{"compound": "CuAlCl4 (cuprous tetrachloroaluminate)", "space_group": "I-4", "system": "Al-site Ge, 1/5 substitution", "observed": "undoped CuAlCl4 (P-42c): optical gap = 4.3 eV (powder, diffuse reflectance edge)", "method": "HSE", "computed largest energy gap near the Fermi level [eV]": 2.543, "computed ε(lowest unoccupied) − ε(highest occupied) [eV]": 1.128, "net spin magnetisation per cell [μB]": 1, "maximum local spin moment [μB]": 0.218}
{"compound": "Cu2ZnSiSSe3", "space_group": "P1", "method": "B3PW91", "computed largest energy gap near the Fermi level [eV]": 2.035, "computed ε(lowest unoccupied) − ε(highest occupied) [eV]": 2.035}
{"compound": "MgTe", "space_group": "R3m", "observed": "MgTe (phase not stated): band gap = 3.5 eV (approximate value)", "method": "r²SCAN", "computed largest energy gap near the Fermi level [eV]": 3.141, "computed ε(lowest unoccupied) − ε(highest occupied) [eV]": 3.141}
{"compound": "Bi2SO6", "space_group": "C2/c", "system": "S-site Se, 1/4 substitution", "method": "HSE", "computed largest energy gap near the Fermi level [eV]": 3.936, "computed ε(lowest unoccupied) − ε(highest occupied) [eV]": 3.936}
{"compound": "MoSTe", "space_group": "P3m1", "system": "S-site Se (site 1 of 3), 1/12 substitution", "method": "HSE06+D3(BJ)", "computed largest energy gap near the Fermi level [eV]": 0.201, "computed ε(lowest unoccupied) − ε(highest occupied) [eV]": 0.201}
{"compound": "ordered ZnS0.25Se0.25Te0.5", "space_group": "I-4", "method": "HSE", "computed largest energy gap near the Fermi level [eV]": 2.346, "computed ε(lowest unoccupied) − ε(highest occupied) [eV]": 2.346}
{"compound": "baddeleyite-type TaNO", "system": "N-site P, 4.17% P doping", "observed": "undoped TaNO (P21/c): band gap = 2.5 eV", "method": "DD-RSH-CAM", "computed largest energy gap near the Fermi level [eV]": 2.487, "computed ε(lowest unoccupied) − ε(highest occupied) [eV]": 2.487}
{"compound": "K2PbZrSe4", "space_group": "P2/m", "system": "neutral Pb vacancy, 32-atom cell", "method": "HSE", "computed largest energy gap near the Fermi level [eV]": 1.028, "computed ε(lowest unoccupied) − ε(highest occupied) [eV]": 0.404}
{"compound": "Hf2CN4", "space_group": "P-3m1", "system": "Sn substituting for Hf, 1 in 8", "method": "DD-PBE0", "computed largest energy gap near the Fermi level [eV]": 2.856, "computed ε(lowest unoccupied) − ε(highest occupied) [eV]": 2.856}
{"compound": "CdSnZnO3", "space_group": "P21/m", "system": "Zn-site Li, 1/4 substitution", "method": "r2SCAN+D3(BJ)", "computed largest energy gap near the Fermi level [eV]": 0.847, "computed ε(lowest unoccupied) − ε(highest occupied) [eV]": 0.000}
{"compound": "ordered PbS0.2Se0.4Te0.4", "space_group": "Cm", "system": "Pb-site Na (next to 2 S, 1 Se and 3 Te), 1/15 substitution", "method": "HSE", "remark": "doubtful: the cells may differ in a second way, such as a distortion that only some of them made, so their differences needn't come from the stated change", "computed largest energy gap near the Fermi level [eV]": 1.069}
{"compound": "tetradymite-type Sb2SeTe2", "space_group": "R-3m", "system": "Sb-site Mo, 1/14 substitution", "observed": "undoped Sb2SeTe2 (R-3m): band gap = 0.34 eV (296 K, optical transmission)", "method": "HSEsol", "computed largest energy gap near the Fermi level [eV]": 0.408, "computed ε(lowest unoccupied) − ε(highest occupied) [eV]": 0.408, "net spin magnetisation per cell [μB]": 3, "maximum local spin moment [μB]": 2.281}
{"compound": "ordered CuGaSe1.5Te0.5", "space_group": "C2", "method": "DD-RSH-CAM", "computed largest energy gap near the Fermi level [eV]": 1.633, "computed ε(lowest unoccupied) − ε(highest occupied) [eV]": 1.633}
{"compound": "chalcopyrite CGSe", "system": "Se-site O, 1/20 substitution", "observed": "undoped CuGaSe2 (chalcopyrite, I-42d): band gap = 1.7 eV", "method": "vdW-DF-C09", "computed largest energy gap near the Fermi level [eV]": 0.201, "computed ε(lowest unoccupied) − ε(highest occupied) [eV]": 0.201}
{"compound": "Cs2NbSBr5", "space_group": "I4mm", "system": "neutral Cs vacancy, 36-atom cell", "method": "GGA-PBEsol", "computed largest energy gap near the Fermi level [eV]": 1.336, "computed ε(lowest unoccupied) − ε(highest occupied) [eV]": 0.000}
{"compound": "Li2ThTl2S4", "space_group": "C2/m", "system": "neutral Tl vacancy, 36-atom cell", "method": "HSE", "computed largest energy gap near the Fermi level [eV]": 2.663, "computed ε(lowest unoccupied) − ε(highest occupied) [eV]": 0.000}
{"compound": "InGa5Te4S2", "space_group": "Cm", "system": "Te-site I (site 3 of 4), 25% I doping", "method": "r2SCAN+D3(BJ)", "computed largest energy gap near the Fermi level [eV]": 0.724, "computed ε(lowest unoccupied) − ε(highest occupied) [eV]": 0.000}
{"compound": "RbCu2I3", "space_group": "Pnma", "system": "Cs substituting for Rb, 1 in 8", "method": "DD-RSH-CAM+SOC", "computed largest energy gap near the Fermi level [eV]": 4.502, "computed ε(lowest unoccupied) − ε(highest occupied) [eV]": 4.502}
{"compound": "ordered Ge3.5Si3.5C", "space_group": "P1", "method": "B3LYP", "remark": "doubtful", "computed largest energy gap near the Fermi level [eV]": 0.409, "computed ε(lowest unoccupied) − ε(highest occupied) [eV]": 0.409}
{"compound": "Na2Ga2O2SSe", "space_group": "Pm", "method": "HISS", "computed largest energy gap near the Fermi level [eV]": 4.110, "computed ε(lowest unoccupied) − ε(highest occupied) [eV]": 4.110}
{"compound": "ordered In0.5Ga0.5N", "space_group": "Cc", "system": "In-site Cd (site 1 of 2), 1/12 substitution", "observed": "In0.5Ga0.5N (alloy, wurtzite, P63mc): band gap = 1.75 eV (film, 295 K, optical absorption)", "method": "N12", "remark": "doubtful: the moment doesn't fit the electron count, so bands are partly filled on this k-mesh", "computed largest energy gap near the Fermi level [eV]": 0.631, "computed ε(lowest unoccupied) − ε(highest occupied) [eV]": 0.000}
{"compound": "SnBiSbTe4", "system": "free-standing 2D crystal", "method": "r²SCAN", "computed largest energy gap near the Fermi level [eV]": 0.846, "computed ε(lowest unoccupied) − ε(highest occupied) [eV]": 0.846}
{"compound": "Sr2RuTlO6", "space_group": "C2/m", "system": "Sr-site La, 1/6 substitution", "method": "HSE", "remark": "not the ground state", "computed largest energy gap near the Fermi level [eV]": 0.833, "computed ε(lowest unoccupied) − ε(highest occupied) [eV]": 0.000, "net spin magnetisation per cell [μB]": 8, "maximum local spin moment [μB]": 2.044}
{"compound": "TaVO5", "space_group": "Pmc21", "method": "HSE", "computed largest energy gap near the Fermi level [eV]": 2.859, "computed ε(lowest unoccupied) − ε(highest occupied) [eV]": 2.859}
{"compound": "CdInGaSe2Te2", "space_group": "C2", "system": "Se-site S, 1/10 substitution", "method": "HISS+SOC", "computed largest energy gap near the Fermi level [eV]": 1.999, "computed ε(lowest unoccupied) − ε(highest occupied) [eV]": 1.999}
{"compound": "Al2AsSb", "space_group": "Pmm2", "system": "Si substituting for Sb (site 1 of 2), 1 in 12", "method": "HSE", "computed largest energy gap near the Fermi level [eV]": 0.966, "computed ε(lowest unoccupied) − ε(highest occupied) [eV]": 0.000}
{"compound": "wurtzite CdSe", "space_group": "P63mc", "system": "Cu substituting for Cd, 1 in 18", "observed": "undoped CdSe (hexagonal, P63mc): band gap = 1.75 eV", "method": "r2SCAN+D3(BJ)-ATM", "computed largest energy gap near the Fermi level [eV]": 0.869, "computed ε(lowest unoccupied) − ε(highest occupied) [eV]": 0.000}
{"compound": "ordered InP0.75As0.25", "space_group": "P-4m2", "system": "neutral missing In atom (next to 4 P), 32 atoms per supercell", "method": "r2SCANh", "remark": "doubtful: the moment doesn't fit the electron count, so bands are partly filled on this k-mesh", "computed largest energy gap near the Fermi level [eV]": 0.618, "computed ε(lowest unoccupied) − ε(highest occupied) [eV]": 0.000, "net spin magnetisation per cell [μB]": 0.750, "maximum local spin moment [μB]": 0.128}
{"compound": "ordered In0.4Ga0.6As", "space_group": "Cm", "system": "neutral Ga self-interstitial, 30 atoms per supercell", "observed": "In0.4Ga0.6As (alloy, F-43m): band gap = 0.9 eV (polycrystal, direct, n-type, extrapolated to 0 K, optical absorption)", "method": "HSE", "computed largest energy gap near the Fermi level [eV]": 0.744, "computed ε(lowest unoccupied) − ε(highest occupied) [eV]": 0.000}
{"compound": "Tl2PdHg2Cl8", "space_group": "C2/m", "method": "r2SCANh", "computed largest energy gap near the Fermi level [eV]": 2.722, "computed ε(lowest unoccupied) − ε(highest occupied) [eV]": 2.722}
{"compound": "Sr3Gd4O9", "space_group": "R3", "system": "neutral missing Gd atom (site 4 of 4), 32 atoms per supercell", "method": "GGA-PBEsol", "computed largest energy gap near the Fermi level [eV]": 2.520, "computed ε(lowest unoccupied) − ε(highest occupied) [eV]": 0.030}
{"compound": "double perovskite strontium aluminum tantalate", "space_group": "Fm-3m", "system": "Ta-site Cu, 14.3% Cu doping", "method": "HISS", "computed largest energy gap near the Fermi level [eV]": 4.055, "computed ε(lowest unoccupied) − ε(highest occupied) [eV]": 2.153}